{"formula": "magnesium metasilicate", "sg": "R32", "xc": "MACE-MPA-0 (machine-learned potential)", "arithmetic mean of the Voigt and Reuss shear moduli [GPa]": 117.1, "E_VRH [GPa]": 295.2, "elastic stiffness constant C11 [GPa]": 355.7, "elastic stiffness constant C12 [GPa]": 151.5, "elastic stiffness constant C13 [GPa]": 101.6, "elastic stiffness constant C33 [GPa]": 426.0, "measured": "MgSiO3 (perovskite, Pnma): shear modulus = 184.2 GPa (298 K, Voigt-Reuss-Hill average); MgSiO3 (phase not stated): Young's modulus = 90 GPa (ceramic)"}
{"formula": "Hg₂ZnCdTe₄", "sg": "I4̄2m", "xc": "DFT-PBE", "remark": "doubtful", "arithmetic mean of the Voigt and Reuss shear moduli [GPa]": 12.88, "E_VRH [GPa]": 34.54, "Hill-averaged Poisson ratio": 0.341, "aggregate compressional wave velocity VP [km/s]": 2.857, "S-wave velocity of the polycrystalline material [km/s]": 1.402, "Debye temperature from elastic constants [K]": 144.0}
{"formula": "TaNb2CN2", "sg": "P3m1", "case": "W substituting for Nb (next to 6 N), 1 in 8", "xc": "DFT (r2SCAN)", "energy of substitution [eV]": 1.2}
{"formula": "rock-salt stannous selenide", "xc": "PW91", "remark": "doubtful: the gap is so narrow that the bands may be crossed or inverted", "calculated energy gap [eV]": 0.1, "measured": "SnSe (orthorhombic layered (GeS type), Pnma): band gap = 0.8 eV (single crystal, 300 K, optical reflectance)"}
{"formula": "CdZn₂S₂Se(100) slab", "sg": "Imm2", "case": "slab thickness = 7.9 Å", "xc": "DFT-PBEsol", "ionization potential [eV]": 5.8}
{"formula": "hafnium(IV) oxide(100) slab", "sg": "Pca2₁", "case": "slab thickness = 10.4 Å", "xc": "PW91", "remark": "doubtful: the cells may differ in a second way, such as a distortion that only some of them made, so their differences needn't come from the stated change", "calculated energy gap [eV]": 4.1, "measured": "HfO2 (phase not stated): band gap = 6.0 eV (gate dielectric)"}
{"formula": "Tl₂HF", "case": "freestanding sheet", "xc": "revPBE", "remark": "doubtful: the cell and its end members may not have kept one structure", "mixing energy relative to isostructural TlF and TlH sheets [meV atom⁻¹]": 11.46}
{"formula": "ScV₂N₂Br(112̄0) slab", "sg": "P6̄m2", "case": "slab thickness = 4.7 Å", "xc": "DFT-PBE", "surface energy γ [J/m²]": 0.7}
{"formula": "TiCrP(101̄0) slab", "sg": "P6̄2m", "case": "slab thickness = 16.5 Å", "xc": "DFT-PBEsol", "remark": "doubtful", "electron work function [eV]": 4.1}
{"formula": "KCl", "sg": "Pm-3m", "xc": "DFT-PBEsol", "calculated largest spacing between adjacent energy levels near the Fermi level [eV]": 5.535, "calculated energy gap between occupied and unoccupied states [eV]": 5.535, "measured": "KCl (phase not stated): band gap = 8.5 eV (77 K)"}
{"formula": "HfZrS₃Se", "sg": "P3m1", "case": "neutral sulfur vacancy (V_S) (site 2 of 3), 24 atoms per supercell", "xc": "PBE+D3(BJ)", "remark": "doubtful: the moment doesn't fit the electron count, so bands are partly filled on this k-mesh", "total spin moment per cell [μ_B]": 1.11, "largest atomic spin magnetic moment [μ_B]": 0.152}
{"formula": "potassium hexafluorobromate(V)", "sg": "R3̄", "case": "(112̄0)-oriented surface, slab thickness = 3.8 Å", "xc": "DFT (LDA)", "electron affinity [eV]": 5.1}
{"formula": "Ti₃Co₂NiSi₃(110) slab", "sg": "Amm2", "case": "slab thickness = 3.5 Å", "xc": "PET-OMat-S (machine-learned potential)", "surface energy γ [J/m²]": 2.2}
{"formula": "W3Mo2", "sg": "C2/m", "case": "(100) surface, 19.2 Å film", "xc": "DFT (LDA)", "surface energy γ [J/m²]": 3.8}
{"formula": "In₄HfGeSi₂O₁₄", "sg": "Cm", "xc": "DFT-PBEsol", "cell volume per atom [Å³ per atom]": 13}
{"formula": "eta2-AlCu", "sg": "C2/m", "xc": "PBE+D3(BJ)", "density of electronic states g(E) within roughly 0.4 eV on either side of the Fermi level [states/eV per atom]": 0.208}